DFT results

[GGA-PBE] Cr3Co3B (Fd-3m): net magnetization = 0.00 μ_B/atom
[HSE06@PBE] demicheleite-(Br) (bismuth thiobromide) (Pnma): calculated band gap = 2.57 eV; vs measured: band gap = 1.95 eV (experimental value quoted from Springer Materials)